Benchmark for NdMgPt (P-62m)

Volume
- calculated, DFT (r2SCAN): 22.54 Å³/atom
- expt.: 22.20 Å³/atom (diffraction)